Simulation summary

compound; symmetry; system; method; V/N [A^3/atom]; experiment
WN; P63mc; -; optB88-vdW; 11.9; WN (P-6m2): volume 10.23 Å³/atom (diffraction)
Ti2MoN3; P-3m1; at 4.5 GPa; DFT (PBEsol); 9.3; -
Ag4VO4; I-4; +1% biaxial strain in the (100) plane; DFT (PBE); 15.6; -
ordered Sn0.5Ge0.5O2; I-4m2; -; PBE+D3(BJ); 12.6; -
TaNiAl2; I4/mmm; at 4.5 GPa; DFT (PBEsol); 14.0; -
ordered Mg0.5Zn0.5Se; P3m1; -; PBEsol+D3; 24.2; -
ordered Sr0.5Ca0.5CuO2; I4/mmm; biaxially strained by +1% in the (001) plane; CHGNet 0.3.0 (machine-learned potential); 13.0; -
MoAl2; I4/mmm; -; MACE-MPA-0 (machine-learned potential); 15.1; -